Computed values

According to r2SCAN0, KSb (potassium antimonide) (P21/c) has a lattice parameter a of 7.230 angstrom, a lattice parameter b of 6.931 angstrom, a c lattice constant of 13.458 angstrom and a unit-cell angle β of 115.24 deg. When it is measured, a = 7.156, b = 6.917, c = 13.355 Å (diffraction, on the paper's own axes). At the revPBE+D3 level, monoclinic SrAl2O4 shows an E_f of -3.00 eV/atom. Experimentally, it has a formation enthalpy of -554.98 kcal/mol (298 K). At the revPBE level, ScAg2 intermetallic (I4/mmm) shows an E_f of -0.30 eV/atom. According to r2SCAN+rVV10, lawsonite (CaAl2Si2O7(OH)2·H2O) (Cmcm) has a lattice parameter a of 5.802 angstrom, a lattice parameter b of 8.793 angstrom and a c lattice constant of 13.111 angstrom. As measured, it has a = 5.85, b = 8.79, c = 13.122 Å (orthorhombic room-temperature phase (Cmcm), 300 K, X-ray diffraction, on the paper's own axes). At the HSE06+D3 level, B3 BeSe shows a lattice parameter a of 5.079 angstrom. When BeSe (F-43m) is measured, a = 5.11 Å (zincblende). At the RPBE level, monoclinic MgWO4 shows an ε_inf of 4.24. According to OFR2, defect chalcopyrite HgGa2S4 has an E_f of -0.61 eV/atom. According to PBE0, orthorhombic SiSe2 has a theoretical minimum vertical gap between the valence and conduction bands of 4.23 eV. At the revPBE+D3 level, C15 NbCr2 shows an E_f of -0.02 eV/atom. In the lab, it shows a formation enthalpy of -5 kcal/mol (298 K). At the r2SCAN+D4 level, chalcopyrite AgGaSe2 (I-42d) shows a theoretical band gap of 0.88 eV. Experiment gives it a band gap of 1.83 eV (chalcopyrite, 300 K). At the optB88-vdW level, KInS2 (potassium indium sulfide) (C2/c) shows an E_f of -1.05 eV/atom. According to r2SCAN+rVV10, FeTe2O5Br (P21/c) has a speed of sound for longitudinal waves of 3.52 km/s, a transverse sound velocity v_t of 1.90 km/s and a θ_D of 237 K. According to rVV10, pyrite-type OsTe2 has an E_f of 0.02 eV/atom. According to MS2, BaZnF4 (barium zinc fluoride) (Cmc21) has a bulk elastic modulus of 59 GPa. At the r2SCAN level, γ-CuBr (F-43m) shows a cohesive energy of 2.94 eV/atom. Measurements on it find a cohesive energy of 2.9 eV per atom. According to r2SCAN+D4, orthorhombic GdFeO3 (remark: the highest polar mode's) has a TO(Γ) frequency of 540 cm^-1.